formula; space group; case; functional; atomic volume [Å^3/atom]; experiment
magnesium tin sulfide (Mg6SnS8); Fm-3m; -; TM; 18.5; -
Zn2Pt2IrNiTa2; C222; -; HSEsol; 14.3; -
ScV2Al4; I4/mmm; -; MS2; 15.9; -
GaNbO4; I-4; +2% uniaxial strain along [110]; DFT-r2SCAN; 25.0; unstrained GaNbO4 (C2): volume = 12.59 Å³/atom (diffraction)
AsSb3Se4Te2; R3m; -; DFT (LDA); 26.2; -
GeSnSTe; C2/m; -; DFT-r2SCAN; 26.0; -
intermetallic WCoAl5; P4/mmm; -; DFT-PBEsol; 14.7; -
intermetallic TiRuIrAl; F-43m; -; DFT-HSE06; 13.8; -
GaBP2; P-4m2; -; DFT-PBEsol; 15.5; -
intermetallic Mg6Ir2Au; P-3m1; -; DFT-r2SCAN; 16.9; -
CdBeGe2As4; I-4; -2% [001] uniaxial strain; DFT-PBEsol; 22.0; -
HfTaNiSi3; Amm2; -; HSE12s; 15.2; -
vanadium sulfide (VS2); R3m; -1.2% [1-100] uniaxial strain; r2SCAN+D3(BJ); 17.2; -
potassium gallium cobalt oxide (K2GaCoO4); Pm; -; DFT-HSE06; 17.9; -
YCo3B2; P6/mmm; at 20 GPa; DFT-PBEsol; 9.8; YCo3B2 (P6/mmm) at ambient pressure: volume = 11.01 Å³/atom (diffraction)
intermetallic In3Li; Pm-3m; -; r2SCAN+D3(BJ)-ATM; 22.5; -
intermetallic Dy2CuAu; Fm-3m; -; SCAN+rVV10; 21.3; -
intermetallic Ir4Ni; R-3m; -3% biaxial strain parallel to (0001); DFT-HSE06; 12.8; -
CaGe4O9; C2; -; HISS; 12.0; -
Hg2LiBSe4; I-4; +1.5% biaxial strain parallel to (001); PBE0; 23.2; -
sodium cadmium tin telluride (Na2CdSnTe4); I-4; -; SOGGA11; 42.9; -
intermetallic Mg7Ga; P-6m2; -; DFT-PBEsol; 21.4; -
intermetallic PdAu2In; I-4m2; -; r2SCAN-L; 17.9; -
strontium ruthenium hydride (Sr2RuH6); Fm-3m; +2% biaxial strain parallel to (001); DFT (LDA); 11.8; unstrained Sr2RuH6 (Fm-3m): volume = 12.19 Å³/atom (diffraction)
CaSnO3; Cmcm; -1% uniaxial strain along [100]; rigid-ion Morse (force field); 12.1; unstrained CaSnO3 (Pm-3m): volume = 10.97 Å³/atom (diffraction)
intermetallic TiCr2; Fd-3m; -; HISS; 12.8; TiCr2 (P63/mmc): volume = 14.05 Å³/atom (diffraction)
Sc2GeSe4; R-3m; -; DFT (LDA); 24.0; -
ScPtNiSn; F-43m; -; DFT-r2SCAN; 16.5; -
magnesium zinc oxide (Mg2ZnO3); I4/mmm; +1.2% [110] uniaxial strain; rigid-ion Morse (force field); 9.4; -
tin silicide (SnSi3); P-6m2; -; PET-OMAD-S (machine-learned potential); 23.2; -
Ta4GaGeC2; P-6m2; -; DFT-r2SCAN; 14.2; -
magnesium mercury sulfide (MgHgS2); I-42d; -; TPSS; 24.9; -